Computed values

Q: What does PET-OMat-S (machine-learned potential) give for HfIrSb (P-42m)?
A: The average volume per atom is 22 A^3/atom.

Q: What does r2SCAN give for In3GaAl4SbAs7 (Pm) (under biaxial strain of +1.2% in the (100) plane)?
A: The average volume per atom is 26 A^3/atom.

Task: estimate the SevenNet-l3i5+D3(BJ) (machine-learned potential) result for SO2 (P2_1).
Answer: average volume per atom 17 A^3/atom
Measurements on SO2 (Aea2) find a volume of 18.45 Å³/atom (143 K, diffraction).

Task: estimate the r²SCAN-L result for CaMg5Se6 (C2/m) (under biaxial strain of +1.6% in the (100) plane).
Answer: average volume per atom 22 A^3/atom

Task: estimate the MACE-MPA-0 (machine-learned potential) result for UCo2 (Fd-3m).
Answer: average volume per atom 14 A^3/atom
Experiment gives it a volume of 14.16 Å³/atom (diffraction).

Task: estimate the PBEsol result for Li3PO4 (Pnma) (under biaxial strain of +3% in the (010) plane).
Answer: average volume per atom 10 A^3/atom
When unstrained Li3PO4 (Pnma) is measured, the volume is 9.83 Å³/atom (diffraction).

Task: estimate the PBEsol result for Heusler NbCo2Al (Fm-3m) (spins parallel).
Answer: average volume per atom 13 A^3/atom

Task: estimate the PBEsol result for CsAgAu2Se2 (C2/m).
Answer: average volume per atom 31 A^3/atom

Task: estimate the r2SCAN result for BaLaFeHfO6 (I-4) (remark: not the ground state).
Answer: average volume per atom 13 A^3/atom

Task: estimate the PBEsol result for Cu2CdGeTe4 (Ama2).
Answer: average volume per atom 28 A^3/atom

Q: What does r2SCAN give for Al2Se3 (Pna2_1) (uniaxial strain ε = -0.8% along [100])?
A: The average volume per atom is 22 A^3/atom.
Experimentally, unstrained Al2Se3 (Cc) has a volume of 24.63 Å³/atom (diffraction).

Task: estimate the PET-OMat-S+D3(BJ) (machine-learned potential) result for Sr2BiSbO4BrCl (Pm) (pressurized to 8 GPa).
Answer: average volume per atom 19 A^3/atom